Computed values

When Ni2B (dinickel boride) (No. 140) (-2% isotropic strain within the (001) plane) is calculated with PET-MAD-S 1.6 (machine-learned potential), the volume is 8.4 Å³/atom. When unstrained Ni2B (I4/mcm) is measured, the volume is 8.82 Å³/atom (diffraction).
We ran PET-OMAD-S (machine-learned potential) on In3P2Sb (No. 119) (at 1 GPa) and found that its mean lattice thermal conductivity at 300 K is 10.65 W/(m K), its lattice thermal conductivity across the c axis at 300 K is 12.37 W/(m K) and its mean lattice thermal conductivity at 300 K with a single isotope of each element is 10.69 W/(m K).
We ran AM05 on HfZnN2 (No. 141) and found that its hole mass (harmonic mean over directions) is 0.561 m_e and its energy relative to the P3m1 structure is 63.54 meV/atom.
When AuRu (No. 70) is calculated with WC, the volume is 15.2 Å³/atom.
When Al2AgV (No. 123) is calculated with HSE06, the lowest optical phonon at the zone centre (negative if imaginary) is 80.56 cm⁻¹.
We ran HISS on Hg3MnSe4 (No. 111) and found that its hole mass (harmonic mean over directions) is 0.225 m_e and its largest spin moment on one atom is 4.600 μB.
When Zn2Cd2MgSe5 (No. 160) is calculated with PET-MAD-S 1.6 (machine-learned potential) (remark: without LO-TO splitting), the top optical phonon is 322 cm-1.
When In2S (indium(I) sulfide) (No. 164) is calculated with PBEsol, the volume is 24.2 Å³/atom.